formula & functional & calculated bandgap energy [eV] & experiment \\
\hline
cubic cesium triiodogermanate & r²SCAN & 0.57 & CsGeI3 (R3m): band gap 1.74 eV (300 K, band-edge photoluminescence peak) \\